Cd (space group I4/mmm, tetragonal) by r2SCAN → DOS near E_F (about ±0.2 eV) 0.297 states/eV per atom, average Fermi velocity 14.63 10⁵ m/s
ScAlN2 (space group P4/mmm) by PBE → cell length a 3.061 Å, unit cell dimension c 4.348 Å, crystallographic density D_x 4.075 g/cm3, average distance from each atom to its closest neighbor 2.164 Å, closest atom–atom distance 2.164 Å
beta-brass (CuZn) (space group Pm-3m), (110) surface, 6.3 Å film by r²SCAN+D3(BJ) → WF 4.74 eV
ZnSnSb2 (space group I-42d) by PBE+D3 → computed band-gap energy 0.00 eV [experiment: band gap = 0.4 eV (chalcopyrite)]
(010)-oriented Pt2Mo-type VNi₂ surface (space group Immm, orthorhombic), film 3.6 angstroms in thickness by PBEsol → DOS near E_F (about ±0.2 eV) 1.544 states/eV per atom, electron spin polarization in an energy window around E_F 2.42 %, maximum local spin moment 1.367 Bohr magnetons
CdZnO2 (space group P3m1), under -2.4% of biaxial strain in the (0001) plane (on the ordered crystal's own axes) by PBEsol → computed energy gap between occupied and unoccupied states 0.000 eV, computed max. energy gap near E_F 0.368 eV
YbTe (space group Fm-3m), (001) surface, 9.3 Å film by r2SCAN (remark: 4f levels left out) → computed minimum vertical band gap 2.059 eV
Ga₃AlP₃As (space group R3m, rhombohedral), neutral Ga vacancy (V_Ga) (site 2 of 3), relative to the pure elements, supercell of 32 atoms by revPBE (remark: doubtful: it includes the strain energy of another functional's geometry) → energy of formation 2.71 eV
(11-20)-oriented CdHgSeTe surface (space group P3m1, trigonal), film 6.7 angstroms in thickness by PBEsol → surface formation energy 0.20 J/m²
CsVBr3 (space group P63/mmc), (11-20) surface, 11.2 Å film by PBEsol (remark: not the ground state) → WF 3.04 eV
CdCl2-type CdBr2 (space group R-3m), sheet, 1 layer by PBE+D3(BJ) → electron affinity 3.90 eV
Al3Zn (space group Pm-3m), (111) surface, 11.6 Å film by PBEsol → WF 4.12 eV
CdZn₂O₃ (cadmium zinc oxide) (space group Cmc2₁, orthorhombic), neutral Cd vacancy (V_Cd), relative to the pure elements, supercell of 24 atoms by LDA (remark: doubtful: it includes the strain energy of another functional's geometry) → energy of formation 5.31 eV
TaPbS2 (space group P63/mmc), Ga substituting for Pb, 12.5% Ga by r²SCAN+rVV10 (remark: doubtful) → DOS near E_F (about ±0.4 eV) 0.307 states/eV per atom
B2 TmZn by LDA → volume 20.4 A^3/atom [experiment: volume = 21.70 Å³/atom (diffraction)]
PbGeCSi (space group R3m, rhombohedral), neutral C vacancy (V_C), relative to the pure elements, supercell of 28 atoms by AM05 (remark: doubtful: it includes the strain energy of another functional's geometry) → energy of formation -1.22 eV